Calculated properties

DFT-PBEsol predicts that trigonal Ba-Mg-Au-Al compound BaMgAu2Al2 (P-3m1) has a ΔHf of -0.6 eV per atom. PET-OMat-S (machine-learned potential) predicts that orthorhombic Mo-Al-Cu compound MoAl2Cu (Pmmm) has a ΔHf of -0.1 eV per atom. PET-MAD-S 1.6 (machine-learned potential) predicts that tetragonal indium gallium aluminum arsenide (In2GaAlAs4) (I-4) has a ΔHf of -0.4 eV per atom. DFT-PBEsol predicts that orthorhombic barium calcium zinc phosphide (BaCaZnP2) (Cmc21) has a ΔHf of -1.0 eV per atom. DFT-PBEsol gives hexagonal Ta-Ni compound TaNi2 (P6/mmm) a ΔHf of -0.2 eV per atom. hybrid DFT (HSE06) gives cubic Zr-Rh-Pd-Al compound ZrRhPdAl (F-43m) (remark: doubtful: it includes the strain energy of another functional's geometry) a ΔHf of -1.0 eV per atom. BEEF-vdW gives rhombohedral In2Ga2S3Se (R3m) a ΔHf of -0.6 eV per atom. SevenNet-0 (machine-learned potential) gives Rb2KIrO6 (Fm-3m) a ΔHf of -1.0 eV per atom. OFR2 predicts that Ti4WIr3 (I4/mmm) (remark: doubtful: it includes the strain energy of another functional's geometry) has a ΔHf of -0.8 eV per atom. hybrid DFT (HSE06) gives CsLuSSe (R3m) a ΔHf of -1.9 eV per atom. MACE-MPA-0 (machine-learned potential) predicts that orthorhombic cadmium hafnium oxide (Cd2HfO4) (Cmmm) has a ΔHf of -2.2 eV per atom. WC predicts that Ta2AlC (R3m) (remark: doubtful: it includes the strain energy of another functional's geometry) has a ΔHf of -0.6 eV per atom. hybrid DFT (HSE06) gives cubic manganese rhodium bismuth antimonide (Mn4Rh4BiSb3) (P-43m) a ΔHf of -0.5 eV per atom. PET-OMAD-S (machine-learned potential) gives InGa2SbAs2 (Cm) a ΔHf of -0.2 eV per atom. r2SCAN+rVV10 predicts that monoclinic silver platinum germanide (AgPt7Ge2) (Cm) has a ΔHf of -0.2 eV per atom. hybrid DFT (HSE06) gives monoclinic Ag2CdSnSe2S2 (Pm) a ΔHf of -0.4 eV per atom. DFT (r2SCAN) predicts that orthorhombic barium silicide has a ΔHf of -0.5 eV per atom. Experiment gives it a formation enthalpy of -0.484 eV/atom (powder, Knudsen effusion vapour pressures). BEEF-vdW predicts that hexagonal zirconium platinum silicide (ZrPt6Si4) (P-6m2) has a ΔHf of -0.7 eV per atom. vdW-DF2 predicts that rhombohedral Ti-Zn-Ga compound Ti2ZnGa3 (R-3m) has a ΔHf of -0.1 eV per atom. DFT (r2SCAN) predicts that tetragonal Ti-Ta-Nb-Ru compound TiTaNbRu3 (P4mm) has a ΔHf of -0.5 eV per atom. SevenNet-l3i5 (machine-learned potential) gives cubic platinum indium carbide (Pt3InC) (Pm-3m) a ΔHf of 0.2 eV per atom. DFT (LDA) predicts that tetragonal Hf-Ir-Al compound HfIr4Al3 (P4/mmm) has a ΔHf of -0.9 eV per atom. DFT-PBEsol predicts that CuInSn (P4/nmm) has a ΔHf of 0.0 eV per atom. DFT (LDA) predicts that orthorhombic Cs2HgIBr3 (Immm) has a ΔHf of -1.5 eV per atom. hybrid DFT (HSE06) gives monoclinic Cu2ZnGeSeS3 (Cm) a ΔHf of -0.6 eV per atom. DFT (LDA) gives Cd3Hg2SeTe4 (I-4m2) a ΔHf of -0.2 eV per atom. DFT (r2SCAN) predicts that tetragonal ordered HgS0.2Se0.8 (I4/mmm) has a ΔHf of -0.1 eV per atom. r2SCAN+D3(BJ) predicts that monoclinic Sn2Pt2S6TeSe (Cm) has a ΔHf of -0.5 eV per atom. r2SCAN+D3(BJ)-ATM gives orthorhombic Ti-Ta-Pt-Al compound TiTaPtAl3 (Amm2) a ΔHf of -0.6 eV per atom. DFT (LDA) gives Hf5S2Se6Te2 (P3m1) (remark: doubtful: it includes the strain energy of another functional's geometry) a ΔHf of -1.3 eV per atom. DFT (r2SCAN) predicts that monoclinic titanium zirconium nitride (Ti2Zr4N3) (Cm) has a ΔHf of -1.3 eV per atom. DFT-PBEsol gives PtSb2 (Fm-3m) a ΔHf of -0.3 eV per atom. Measurements on PtSb2 (Pa-3) find a formation enthalpy of -159.6 kJ/mol, or -0.5514 eV/atom (powder, high-temperature direct synthesis calorimetry).